In2GaP2As [P3m1]
functional: DFT-PBE
volume: 25.5 Å³ per atom

Ir₂NiSi₆ [Immm, no. 71]
functional: MACE-MPA-0 (machine-learned potential)
volume: 14.9 Å³ per atom

SC16 aluminum arsenide
functional: MACE-MPA-0 (machine-learned potential)
volume: 21.8 Å³ per atom
lab value: AlAs (F-43m): volume 22.67 Å³/atom (diffraction)

Zn₈S₇Se [P3m1, no. 156], +0.75% (0001) biaxial strain
functional: MACE-MPA-0 (machine-learned potential)
volume: 20.9 Å³ per atom

Sc₂SnO₅ [Cmcm, no. 63]
functional: SevenNet-0 (machine-learned potential)
volume: 13.8 Å³ per atom

BST50 (BaSrTi₂O₆) [Imm2, no. 44]
functional: MACE-MPA-0 (machine-learned potential)
volume: 12.9 Å³ per atom

Ba₂SrTi₃O₉ [P3̄m1, no. 164]
functional: SevenNet-l3i5 (machine-learned potential)
volume: 12.8 Å³ per atom

villiaumite (sodium fluoride), uniaxially strained by +1% along [110]
functional: MACE-MPA-0 (machine-learned potential)
volume: 13.4 Å³ per atom
lab value: unstrained NaF (Fm-3m): volume 12.44 Å³/atom (303 K, diffraction)

wurtzite cadmium telluride [P6₃mc, no. 186], uniaxially strained by -1% along [0001]
functional: MACE-MPA-0+D3(BJ) (machine-learned potential)
volume: 35.0 Å³ per atom
lab value: unstrained CdTe (F-43m): volume 34.01 Å³/atom (diffraction)

TaNb3C4 [Pmm2], +3.6% biaxial strain in the (100) plane
functional: PET-MAD-S 1.6 (machine-learned potential)
volume: 12.2 Å³ per atom

GaVC₂ [P3m1, no. 156], +2.4% (0001) biaxial strain
functional: PET-MAD-S 1.6 (machine-learned potential)
volume: 12.2 Å³ per atom

NiRu [R3̄m, no. 166], +1.2% (0001) biaxial strain
functional: DFT-PBEsol
volume: 12.3 Å³ per atom

Ga₃AlIn₂N₆ [P31m, no. 157], uniaxially strained by +3% along [11̄00]
functional: PET-OMat-S+D3(BJ) (machine-learned potential)
volume: 12.8 Å³ per atom

δ-YH2 [Fm-3m]
functional: PET-MAD-S 1.6 (machine-learned potential)
volume: 11.8 Å³ per atom
lab value: volume 11.71 Å³/atom (diffraction)

MgCdZn2O4 [Pm]
functional: DFT-r2SCAN
volume: 12.9 Å³ per atom

tetragonal BTO, -1% (110) biaxial strain
functional: rigid-ion Morse (force field)
remark: doubtful
volume: 12.6 Å³ per atom
lab value: unstrained BaTiO3 (P4mm): volume 12.85 Å³/atom (diffraction)

Co₆MnO₈ [R3̄m, no. 166]
functional: MACE-MPA-0 (machine-learned potential)
remark: doubtful
volume: 10.6 Å³ per atom

HgZnS2 [P63mc], +1.6% uniaxial strain along [11-20]
functional: MACE-MPA-0+D3(BJ) (machine-learned potential)
volume: 22.7 Å³ per atom

rutile niobium dioxide
functional: DFT-PBE
volume: 11.9 Å³ per atom
lab value: NbO2 (I41/a): volume 11.69 Å³/atom (diffraction)

tin dioxide (SnO₂) [I4̄2d, no. 122]
functional: PET-MAD-S 1.6+D3(BJ) (machine-learned potential)
volume: 20.9 Å³ per atom
lab value: SnO2 (P42/mnm): volume 11.92 Å³/atom (diffraction)

MgZnO₂ [P4̄m2, no. 115], -0.5% (001) biaxial strain
functional: WC
volume: 11.8 Å³ per atom

ScAlAs2 [P4/mmm]
functional: PET-OMat-S (machine-learned potential)
volume: 20.1 Å³ per atom

Ti₄V₄CN₇ [Amm2, no. 38]
functional: DFT-PBEsol
volume: 9.0 Å³ per atom

cadmium stannate (Cd₂SnO₄) [Pbam, no. 55]
functional: DFT-r2SCAN
volume: 12.7 Å³ per atom
lab value: volume 12.51 Å³/atom (diffraction)